Simulation summary

formula, symmetry, case, measured, theory, remark, result
W3TaFe8, P3m1, -, -, SevenNet-0 (machine-learned potential), -, Voigt–Reuss–Hill shear modulus 77.81 GPa; Young's modulus (Voigt–Reuss–Hill average) 210.8 GPa; elastic constant C11 355.4 GPa; elastic constant C12 183.3 GPa; elastic constant C13 180.9 GPa; elastic constant C33 376.2 GPa
SbScSeTe2, R3m, -, -, PBE+D3(BJ), -, volume 27.7 A^3/atom
CrFeBr6, -, "isolated sheet, -0.8% in-plane biaxial strain", -, revPBE, not the ground state, net spin moment 1.00 μ_B/atom
Ba2Cr2SiO7, P2_1, -, -, r2SCAN, -, max. atomic spin moment ms 2.940 μ_B
lanthanum tantalate, C2/m, -, LaTaO4 (Cmc21): volume = 13.70 Å³/atom (diffraction), PBEsol, -, volume 16.5 A^3/atom
SbSBr, Pnma, +2.4% biaxial strain in the (100) plane, "unstrained SbSBr (Pnma): optical gap = 2.2 eV (approximate, light absorption)", PBE0@PBE, -, computed band gap 2.88 eV
MnCoNi6, Pmm2, +1.5% uniaxial strain along [001], -, PBE, -, computed band gap 0.00 eV
Cd4SSe3, P2/m, under 6 GPa, -, optB88-vdW, -, volume 21.5 A^3/atom